DFT results

rhombohedral AgCl in R3m, S replacing Cl (S_Cl) (site 2 of 4), substitution level 1/16 by DD-RSH-CAM => computed largest energy gap near the Fermi level 2.163 eV, computed HOMO-LUMO gap 0.000 eV, maximum spin magnetic moment on a single atom 0.384 μB [measured: undoped AgCl (Fm-3m): band gap = 3.0 eV]
tetragonal TiSiC2 in P-4m2, N replacing C (N_C), substitution level 1/16 by optB88-vdW => computed largest energy gap near the Fermi level 0.481 eV, computed HOMO-LUMO gap 0.000 eV
orthorhombic PbHgZn2Te4 in Pmm2, neutral Te vacancy (V_Te) (next to 1 Hg, 1 Pb and 2 Zn), cell size N_atoms = 32 by r²SCAN => computed largest energy gap near the Fermi level 1.068 eV, computed HOMO-LUMO gap 1.068 eV
monoclinic SrTcO3 in C2/m by r²SCAN => computed largest energy gap near the Fermi level 0.614 eV, computed HOMO-LUMO gap 0.614 eV
tetragonal Ba2In2O5 in P4/mmm by HSE06 => computed largest energy gap near the Fermi level 1.449 eV, computed HOMO-LUMO gap 1.449 eV [measured: Ba2In2O5 (Ima2): optical gap = 2.94 eV (at an unstated temperature, by diffuse reflectance spectroscopy, on a polycrystal)]
triclinic Cd4Zn2S3Te3 in P1, neutral Cd vacancy (V_Cd) (site 3 of 4), cell size N_atoms = 24 by LDA => computed largest energy gap near the Fermi level 0.480 eV, computed HOMO-LUMO gap 0.000 eV
tetragonal SrCuSF in P4/nmm, As replacing S (As_S), substitution level 1/8 by HSE06 => computed largest energy gap near the Fermi level 2.127 eV, computed HOMO-LUMO gap 0.000 eV, maximum spin magnetic moment on a single atom 0.184 μB [measured: undoped SrCuSF (P4/nmm): band gap = 3.1 eV]
orthorhombic NaAuO2 in Cmcm, Co replacing Au (Co_Au), substitution level 1/8 by r²SCAN => computed largest energy gap near the Fermi level 1.468 eV, computed HOMO-LUMO gap 1.468 eV